Calculated properties

* FrZnAs in P63/mmc: RS-DDH calculated largest eigenvalue gap in the neighborhood of the Fermi level 0.571 eV, calculated electronic gap between occupied and empty levels 0.571 eV
* Cs2BrClF2 in I4mm, neutral Br vacancy, 30-atom cell: HSE06 (remark: doubtful) calculated largest eigenvalue gap in the neighborhood of the Fermi level 2.796 eV
* rhombohedral NaLa2TaO6 in No. 146: B3PW91 calculated largest eigenvalue gap in the neighborhood of the Fermi level 6.141 eV, calculated electronic gap between occupied and empty levels 6.141 eV
* tetragonal MgTa2O6 in No. 136: HISS calculated largest eigenvalue gap in the neighborhood of the Fermi level 5.288 eV, calculated electronic gap between occupied and empty levels 5.288 eV; vs observed: band gap = 4.28 eV (absorption edge in optical transmission)
* monoclinic ScAgV2O7 in No. 5, neutral missing O atom (site 3 of 4), supercell size: 33 atoms: HSE06 (remark: doubtful) calculated largest eigenvalue gap in the neighborhood of the Fermi level 1.552 eV
* spinel TiS2: HSE06 calculated largest eigenvalue gap in the neighborhood of the Fermi level 0.274 eV, calculated electronic gap between occupied and empty levels 0.274 eV; vs observed: TiS2 (CdI2 type, P-3m1): band gap = 0.3 eV (single crystal)
* NbS2Br2, substitutional I impurity at the Br site in a sheet, 1 out of 12: r²SCAN calculated largest eigenvalue gap in the neighborhood of the Fermi level 1.867 eV, calculated electronic gap between occupied and empty levels 1.867 eV
* trigonal Li14P2N6O3 in No. 147, neutral missing N atom, supercell size: 25 atoms: PBEsol calculated largest eigenvalue gap in the neighborhood of the Fermi level 1.821 eV, calculated electronic gap between occupied and empty levels 0.187 eV
* β-B3Si: B3LYP calculated largest eigenvalue gap in the neighborhood of the Fermi level 2.604 eV, calculated electronic gap between occupied and empty levels 2.604 eV; vs observed: band gap = 2.0 eV (diffuse reflectance)
* tetragonal ZrF4 in No. 141, substitutional Ti impurity at the Zr site, 1 out of 8: AM05 calculated largest eigenvalue gap in the neighborhood of the Fermi level 4.123 eV, calculated electronic gap between occupied and empty levels 4.123 eV
* trigonal HgZn2S2Te in No. 156, neutral antisite S on the Hg sublattice, supercell size: 24 atoms: PBEsol (remark: doubtful: the moment doesn't fit the electron count, so bands are partly filled on this k-mesh) calculated largest eigenvalue gap in the neighborhood of the Fermi level 0.540 eV, calculated electronic gap between occupied and empty levels 0.000 eV
* orthorhombic KB2TaO6 in No. 31, substitutional P impurity at the O site (site 2 of 4), 1 out of 24: HSE06 (remark: doubtful) calculated largest eigenvalue gap in the neighborhood of the Fermi level 1.753 eV
* Mg2Cd2Se3Te in Cm, neutral Cd vacancy (next to 2 Se and 2 Te), 32-atom cell: HSE06 calculated largest eigenvalue gap in the neighborhood of the Fermi level 1.918 eV, calculated electronic gap between occupied and empty levels 1.918 eV
* rhombohedral NaGeCl3 in No. 161, neutral missing Na atom, supercell size: 30 atoms: HSE06 calculated largest eigenvalue gap in the neighborhood of the Fermi level 3.639 eV, calculated electronic gap between occupied and empty levels 0.000 eV
* Cu2InAlS4 in I-42m, Pb substituting for Cu, 1 in 8: HSE06 calculated largest eigenvalue gap in the neighborhood of the Fermi level 1.290 eV, calculated electronic gap between occupied and empty levels 0.000 eV
* monoclinic NaYO2 in No. 15, neutral missing O atom (6-fold site), supercell size: 32 atoms: r²SCAN calculated largest eigenvalue gap in the neighborhood of the Fermi level 2.987 eV, calculated electronic gap between occupied and empty levels 1.353 eV
* c-Zr3N4 in I-43d, Sn substituting for Zr, 1 in 12: TASK calculated largest eigenvalue gap in the neighborhood of the Fermi level 1.632 eV, calculated electronic gap between occupied and empty levels 1.632 eV; vs observed: undoped Zr3N4 (cubic (c-Zr3N4), I-43d): band gap = 1.6 eV
* monoclinic GeC in No. 10: HSE06+D3(BJ) calculated largest eigenvalue gap in the neighborhood of the Fermi level 0.327 eV, calculated electronic gap between occupied and empty levels 0.327 eV
* Cu3Mo2O9 in P-1, Se substituting for Cu (site 1 of 3), 1 in 6: HSE06 calculated largest eigenvalue gap in the neighborhood of the Fermi level 0.837 eV, calculated electronic gap between occupied and empty levels 0.667 eV, total spin moment ms of the cell 3 Bohr magnetons, largest on-site spin moment 0.739 Bohr magnetons
* monoclinic GeCu2O4 in No. 15, substitutional Ag impurity at the Cu site, 1 out of 8: MN15 (remark: doubtful: a hybrid seldom loses a moment, so this one has probably kept a false state from its start) calculated largest eigenvalue gap in the neighborhood of the Fermi level 3.599 eV, calculated electronic gap between occupied and empty levels 3.599 eV, total spin moment ms of the cell 0.000 Bohr magnetons, largest on-site spin moment 0.711 Bohr magnetons
* tetragonal SrHfO3 in No. 140, substitutional Lu impurity at the Hf site, 1 out of 6: r²SCAN+rVV10 calculated largest eigenvalue gap in the neighborhood of the Fermi level 4.538 eV, calculated electronic gap between occupied and empty levels 0.000 eV; vs observed: undoped SrHfO3 (cubic perovskite, Pm-3m): band gap = 6.1 eV
* trigonal TiSn3S8 in No. 156, neutral antisite S on the Sn sublattice (site 3 of 3), supercell size: 48 atoms: rVV10 (remark: doubtful: the cells may differ in a second way, such as a distortion that only some of them made, so their differences needn't come from the stated change) calculated largest eigenvalue gap in the neighborhood of the Fermi level 0.615 eV, calculated electronic gap between occupied and empty levels 0.615 eV
* monoclinic As2Se3 in No. 12, substitutional Ru impurity at the As site (6-fold site), 1 out of 12: LDA (remark: doubtful) calculated largest eigenvalue gap in the neighborhood of the Fermi level 0.261 eV, calculated electronic gap between occupied and empty levels 0.000 eV; vs observed: undoped As2Se3 (amorphous): optical gap = 1.8 eV (300 K, optical absorption)
* orthorhombic MgO in No. 72: HSE06 calculated largest eigenvalue gap in the neighborhood of the Fermi level 4.825 eV, calculated electronic gap between occupied and empty levels 4.825 eV; vs observed: MgO (Fm-3m): band gap = 7.7 eV (direct, optical)